At the TPSS level, In4PAsSb2 (Amm2) (at 1 GPa) shows a cell volume per atom of 31.0 Å³/atom.

According to r²SCAN, scheelite-type CaMoO4 (I41/a) has a direction-averaged hole mass mh (harmonic mean) of 2.155 m0.

At the PET-MAD-S 1.6 (machine-learned potential) level, U2Nb (P6/mmm) shows an elastic constant C44 of 26.45 GPa, a Voigt-Reuss-Hill Poisson ratio ν_VRH of 0.401, a polycrystalline longitudinal elastic wave velocity vl of 3.184 km/s, a polycrystalline transverse sound velocity of 1.296 km/s and a θD from the mean sound velocity of 164.2 K.

According to r²SCAN, ordered AlSe₀.₅S₀.₅ (P2/m) has a conduction-band effective mass of 1.17 m0.

According to GGA-PBEsol, TaNi₆Sb (P4/mmm) (remark: without LO-TO splitting) has an ω_max(Γ) of 256 cm⁻¹.

At the r²SCAN level, CsHgTlCl6 (P312) shows an enthalpy of formation of -1.16 eV per atom.

At the r²SCAN level, Ba₂CoNi₃P₈ (P4̄m2) shows a mass density of 5.166 g/cm³, a mean NN distance of 2.341 Å, a lattice parameter a of 6.526 Å, a c-axis length of 5.717 Å and a mean distance d_avg of the 4 nearest atoms from the Co site of 2.166 Å.

At the GGA-PBEsol level, Ca₂PdRh₃Ge₂P₂ (C2) shows an enthalpy of formation of -0.90 eV per atom.

At the PET-OMat-S (machine-learned potential) level, Pd₆AlPb (Amm2) shows an enthalpy of formation of -0.44 eV per atom.

At the HISS+SOC level, Au5Sn (R32) (remark: doubtful: the k-mesh, or the interpolation on it, may be too coarse) shows a DOS within ~0.2 eV of EF of 0.218 states/eV per atom.

At the r2SCAN+D3(BJ)-ATM level, Mg4La4BiP3O2 (Amm2) shows an enthalpy of formation of -1.63 eV per atom.

At the r²SCAN level, Y₂S₃ (Fddd) (on the lattice of Sc2S3) shows a mean NN distance of 2.603 Å and a mean distance d_avg of the 6 nearest atoms from the Y site of 2.631 Å.

At the HSE12 level, ZrCuSiP (P4/nmm) shows a theoretical VBM–CBM gap of 0.00 eV.

At the HSE level, AgTlCoCl₄ (I4̄) (spins 120° spiral) shows a theoretical VBM–CBM gap of 3.83 eV.

According to TPSS, trirutile MgTa₂O₆ (-4.5% biaxial strain in the (001) plane) has a cell volume per atom of 11.0 Å³/atom. As measured, unstrained MgTa2O6 (P42/mnm) has a volume of 11.38 Å³/atom (diffraction).

According to GGA-PBEsol, Ca₂Au₄GaGe₃ (P4̄m2) (-0.5% uniaxial strain along [001]) has a cell volume per atom of 20.1 Å³/atom.

At the r2SCAN+D3(BJ)-ATM level, C₇H₅Br₂NO₂ (P1̄) shows a cell volume per atom of 12.2 Å³/atom. When it is measured, the volume is 12.35 Å³/atom (293 K, diffraction).

At the GGA-PBEsol level, MnCuNi2Al4 (P4/mmm) shows a total magnetic moment per atom of 0.30 Bohr magnetons per atom.

According to GGA-PBEsol, wurtzite ZnTe (P63mc) (-1% uniaxial strain along [11-20]) has a cell volume per atom of 27.6 Å³/atom. Measurements on unstrained ZnTe (P63mc) find a volume of 27.59 Å³/atom (diffraction).

At the HISS level, SrMg₂Ag₂ (I4/mmm) shows a bulk modulus B of 38 GPa.

At the LAK level, BaYLiTe₃ (P2₁/m) (on the lattice of BaYLiSe3) shows a conduction-band effective mass of 0.38 m0.

According to r²SCAN, BeCd₅Te₆ (P3m1) has a cell volume per atom of 33.2 Å³/atom.

At the r2SCAN+D3(BJ) level, InBi (P6̄m2) (+2% uniaxial strain along [0001]) (remark: doubtful: the k-mesh, or the interpolation on it, may be too coarse) shows a DOS within ~0.2 eV of EF of 0.498 states/eV per atom, an E_strain of 0.773 meV/atom and a uniaxial stress (tension positive) of 1.426 GPa.

At the r²SCAN level, ordered ScAs₀.₅Sb₀.₅ (P4/mmm) shows a cell volume per atom of 23.1 Å³/atom.

At the EAM (force field) level, Ti₃Fe₂Pd (P4/mmm) shows a bulk modulus B of 137 GPa.

According to HSE, Cd₃Zn₃Se₅Te (P3m1) (+1.6% biaxial strain in the (0001) plane) has a lattice strain Δd/d0 of the (0001) planes of -1.121 %.

According to HSE, CoPtNi₂Si₅ (Imm2) (+4.5% biaxial strain in the (001) plane) has a theoretical VBM–CBM gap of 0.00 eV.

At the GGA-PBEsol level, K₂BaTa₂O₇ (I4/mmm) shows a direction-averaged hole mass mh (harmonic mean) of 1.645 m0, a Voigt–Reuss–Hill shear modulus of 60.02 GPa, an E_VRH of 151.7 GPa, an elastic constant C11 of 296.6 GPa and an elastic constant C12 of 56.60 GPa.

According to PET-OMat-S (machine-learned potential), Pt₇Ni₄ (P1̄) (+1% biaxial strain in the (010) plane) has an E_strain of 2.491 meV/atom and a mean in-plane stress (negative in compression) of 2.849 GPa.

At the HSE06+D3(BJ) level, C6H8Al2O4 (P-1) (-1% uniaxial strain along [001]) shows a conduction-band effective mass of 0.79 m0.

At the GGA-PBEsol level, CuGa₂AsS₂ (I4̄m2) shows a Voigt–Reuss–Hill shear modulus of 37.93 GPa, an E_VRH of 98.08 GPa, an elastic constant C11 of 142.0 GPa, an elastic constant C12 of 33.86 GPa, an elastic constant C13 of 62.12 GPa and an elastic constant C33 of 110.6 GPa.

According to HSE, CrVF₆ (R3̄) has a highest spin magnetic moment among all atomic sites of 2.885 Bohr magnetons.